First-principles data

Task: estimate the DFT (PBE) result for SmSI-type hafnium nitride chloride (+1.6% biaxial strain in the (0001) plane).
Answer: calculated smallest direct gap 2.502 eV
Experimentally, unstrained HfNCl (R-3m) has a smallest direct gap of 4.0 eV (powder, optical spectroscopy).

Task: estimate the DFT (PBE) result for Al₄In₄N₅P₃ (Pm) (on the lattice of Ga4Al4N5P3).
Answer: calculated band gap 0.0 eV